Simulation summary

compound  symmetry  system  theory  remark  result  measured
Cd<sub>2</sub>Se<sub>3</sub>Zn  Imm2  -  DFT-r2SCAN  -  volume 26.6 Å³/atom  -
CaGe<sub>2</sub>O<sub>10</sub>SrTi<sub>2</sub>  P2<sub>1</sub>  -  derived from AMSET without the carriers' screening of phonons (r2SCAN's bands fitted to HSE06's, with spin-orbit coupling), and from the phonons' Boltzmann equation (r2SCAN)  -  peak figure of merit with holes at 900 K for the lattice scaled from 300 K 0.0749  -
strontium gallium sulfide (SrGa<sub>2</sub>S<sub>4</sub>)  Fddd  -  r2SCANh  -  static permittivity 8.5  static permittivity = 14 (orthorhombic)
strontianite (strontium carbonate)  -  -  DFT-HSE06  -  volume 13.1 Å³/atom  volume = 12.95 Å³/atom (diffraction)
AlNbTc  P4/nmm  -  DFT-r2SCAN  -  computed band gap 0.00 eV  -
Cd<sub>2</sub>S<sub>3</sub>TeZn<sub>2</sub>  C2  -  strained cells' stresses (r2SCAN+rVV10)  -  longitudinal modulus, as AMSET was given it 94 GPa  -
AsCrSe<sub>3</sub>  C2/m  -  r2SCAN+rVV10  -  volume 23.4 Å³/atom  -
cubic Laves phase Co<sub>2</sub>Nb  -  -  DFT-r2SCAN  -  energy of formation -0.07 eV/atom  formation enthalpy = -13.7 kcal/mol (298 K)
Sr2GeO4  P21/c  -  DFT-r2SCAN  -  shear modulus 43 GPa; Young's modulus 111 GPa  -
dirubidium pentafluoroaluminate (Rb<sub>2</sub>AlF<sub>5</sub>)  P4/mmm  -  DFT-r2SCAN  -  shear modulus 18 GPa; Young's modulus 45 GPa  -
RbSb<sub>2</sub>Se<sub>4</sub>  P-1  -  DFT-r2SCAN  -  energy of formation -0.59 eV/atom  -
GeV3O9  Cc  -  HSE06, on the structure from r2SCAN+U, of the electrons alone, at long wavelengths  -  birefringence 0.073; refractive index 2.035  -
β-Ga2O3  C2/m  bands: hse06, direction: fastest, kelvin: 300, field: 20, length: 50, mass: 0.4, deformation: 0.66  ensemble Monte Carlo (on r2SCAN's valleys corrected by HSE06, with an input set by hand)  with an input chosen by hand  mean velocity of electrons over their first 50 nm at 20 kV/cm 0.23 10⁷ cm/s; electron mobility along the field by Monte Carlo 140 cm²/(V s)  -
CaP<sub>4</sub>Ru<sub>6</sub>  P-6m2  -  DFT-r2SCAN  -  energy of formation -0.71 eV/atom  -
HgMg<sub>2</sub>S<sub>3</sub>  Fdd2  -  perturbation theory (r2SCAN)  -  electronic permittivity, as AMSET was given it 4.9  -
BaCu<sub>2</sub>O<sub>10</sub>PtSr<sub>2</sub>Y<sub>2</sub>  C2/m  temperature: 300, grain: 50  r2SCAN+U  -  share of the heat-carrying phonons' scattering that is by four-phonon collisions at 300 K by the Boltzmann equation in r2SCAN+U 22.3 %; free path beyond which half of the heat is carried at 300 K by the Boltzmann equation in r2SCAN+U 2.2 nm; share of the lattice thermal conductivity in r2SCAN+U at 300 K that is left in grains of 50 nm 87.3 %  -
AlCu<sub>2</sub>GaSe<sub>4</sub>  I-4  -  r2SCAN+rVV10  -  bulk modulus 74 GPa  -
CuP2  P21/c  -  HSE06+D3  -  volume 15.4 Å³/atom  volume = 16.14 Å³/atom (diffraction)
Cu<sub>2</sub>GaInSe<sub>4</sub>  I-42m  temperature: 300  DFT-HSE06  -  lattice thermal conductivity along c at 300 K by the Boltzmann equation in HSE06 5.46 W/(m K)  -
MgNdNi<sub>4</sub>  F-43m  -  DFT-r2SCAN  -  width of the hyperbolic range of photon energy 0.00 eV; chroma C* 9; lightness L* 80; redness a* 3; yellowness b* 9; least plasma energy over polarisations 3.34 eV  -
lanthanum orthoborate (LaBO<sub>3</sub>)  Pnma  temperature: 300  Boltzmann equation in PET-MAD, on a structure that the potential relaxed and DFT didn't  -  mean lattice thermal conductivity at 300 K by the Boltzmann equation in a learned potential 3.33 W/(m K); lattice thermal conductivity in its best direction at 300 K by the Boltzmann equation in a learned potential 3.46 W/(m K); lattice thermal conductivity in its worst direction at 300 K by the Boltzmann equation in a learned potential 3.18 W/(m K); ratio of the best direction's lattice thermal conductivity to the worst's at 300 K by the Boltzmann equation in a learned potential 1.09; mean lattice thermal conductivity with one isotope of each element at 300 K by the Boltzmann equation in a learned potential 3.54 W/(m K); mean width of the phonons, as a share of their frequency, at 300 K by the Boltzmann equation in a learned potential 2.73 %  -
Pd4In3  R-3  -  DFT-r2SCAN  -  net moment 0.00 μB/atom  -
B<sub>4</sub>FeLi<sub>4</sub>Mn<sub>3</sub>O<sub>12</sub>  P1  -  r2SCAN+U  -  bulk modulus 98 GPa  -
NiBaTeO6  #149  -  r2SCAN+U  -  density 5.40 g/cm³; energy above competing phases 14 meV/atom  -
Bi<sub>2</sub>Se<sub>2</sub>Te  Pnma  -  evGW0  -  computed band gap 1.34 eV  Bi2Se2Te (alloy, R-3m): band gap = 0.25 eV (ARPES at 10-80 K)
C<sub>4</sub>Ti<sub>3</sub>Zr  Cmmm  -  DFT-r2SCAN  -  computed band gap 0.00 eV  -
Hf2Ta2Al3  P6/mmm  (21-31) surface  DFT-r2SCAN  -  surface energy 2.24 J/m2  -
HgMg<sub>2</sub>Te<sub>3</sub>  Cc  temperature: 300, grain: 20, mass of: Hg, mass: 112.4  Boltzmann equation in r2SCAN+rVV10, with Hg's mass set to 112.4  -  share of the heat-carrying phonons' scattering that is by four-phonon collisions at 300 K by the Boltzmann equation in r2SCAN, with one element's mass changed 27.4 %; free path beyond which half of the heat is carried at 300 K by the Boltzmann equation in r2SCAN, with one element's mass changed 92.0 nm; lattice thermal conductivity along a at 300 K by the Boltzmann equation in r2SCAN, with one element's mass changed 1.78 W/(m K); lattice thermal conductivity along b at 300 K by the Boltzmann equation in r2SCAN, with one element's mass changed 1.53 W/(m K); lattice thermal conductivity along c at 300 K by the Boltzmann equation in r2SCAN, with one element's mass changed 1.79 W/(m K); mean lattice thermal conductivity in grains of 20 nm at 300 K by the Boltzmann equation in r2SCAN, with one element's mass changed 0.63 W/(m K)  -
GeSe2  P-3m1  -  r2SCAN, with independent particles  -  film's extinction coefficient k at 365 nm 1.65; film's refractive index n at 365 nm 3.19  -
AuIn<sub>4</sub>Ni  P4/mmm  -  DFT-r2SCAN  -  density 9.22 g/cm³; energy above competing phases 2 meV/atom; cohesive energy 3.20 eV/atom; states at Fermi level 0.35 per eV per atom  -
MoTa  Cmmm  -  the Boltzmann equation for a metal (on r2SCAN's electron-phonon coupling, with PBEsol's spin-orbit correction)  -  mean free path of electrons at 300 K in r2SCAN, with any correction for spin-orbit coupling 10.3 nm; phonon-limited resistivity at 300 K 7.29 μΩ cm; resistivity at 300 K of a square wire 8 nm wide in r2SCAN, with any correction for spin-orbit coupling 13.1 μΩ cm; Drude lifetime of the electrons at 300 K in r2SCAN, with any correction for spin-orbit coupling 11.2 fs; ratio of the highest to the lowest resistivity by direction in r2SCAN, with any correction for spin-orbit coupling 1.14; phonon-limited resistivity at 300 K along the best direction in r2SCAN, with any correction for spin-orbit coupling 6.78 μΩ cm  -
Ga<sub>3</sub>Ge  Fm-3m  -  DFT-r2SCAN  -  width of the hyperbolic range of photon energy 0.00 eV; chroma C* 0.0; lightness L* 97.2; redness a* 0.00; yellowness b* 0.0; least plasma energy over polarisations 12.23 eV  -